First-principles data

compound  space group  system  functional  remark  result  experiment
ZrTiO4  I41/a  -  DFT (PBE)  -  calculated band-gap energy 3.17 eV  ZrTiO4 (alloy, Pbcn): band gap = 3.65 eV (diffuse reflectance at room temperature)
monoclinic InAl3NAs3  No. 8  In_{As}⁰ (site 1 of 2), 32-atom cell  PBE+D3(BJ)  doubtful  total magnetic moment per cell 0.165 μ_B; maximum site-projected spin moment 0.049 μ_B  -
monoclinic digallium tritelluride (Ga2Te3)  No. 9  (010) facet, 14.2 Å film  RPBE  -  calculated band-gap energy 0.50 eV  bulk Ga2Te3 (sphalerite type, F-43m): band gap = 1.1 eV
orthorhombic TiW  No. 65  (100) facet, 7.8 Å film  DFT (PBE)  -  density of states N(E) averaged over approximately EF ± 0.2 eV 1.266 states/eV per atom  -
tetragonal cesium tetrabromopalladate(II) (Cs2PdBr4)  No. 123  -  DFT (r2SCAN)  -  mean atomic volume 42.9 Å^3/atom  -
monoclinic TaNbCN  No. 6  W_{Nb} (site 3 of 3), 1 in 6  DFT (PBEsol)  -  substitution energy E_sub 1.95 eV  -
tetragonal NaAlGe  No. 129  -  DFT (PBE)  -  a-axis length 4.192 angstrom; c-axis lattice parameter 7.444 angstrom  a = 4.164, c = 7.427 Å (diffraction)
orthorhombic CdHgTe2  No. 26  (110) facet, 4.0 Å film  DFT (PBEsol)  -  VBM depth below vacuum 5.18 eV  -
trigonal GeBiSb3Te7  No. 156  Bi_{i}⁰, 36-atom cell  MS2  -  calculated E_LUMO − E_HOMO 0.000 eV  -
monoclinic Cd3Zn2Se4Te  No. 8  (010) facet, 8.6 Å film  DFT (PBE)  -  E_surf 0.24 J m-2  -
InGaN2  P3m1  neutral Ga vacancy (site 1 of 2), under +1.5% of biaxial strain in the (0001) plane (on the ordered crystal's own axes), 32-atom cell  DFT (PBEsol)  doubtful: the moment doesn't fit the electron count, so bands are partly filled on this k-mesh  total magnetic moment per cell 2.773 μ_B; maximum site-projected spin moment 0.449 μ_B  -
rhombohedral LiGaAsI  No. 160  I_{Li}⁰, 28-atom cell  HSE06@PBE  -  calculated largest gap near EF 1.130 eV; calculated E_LUMO − E_HOMO 1.130 eV  -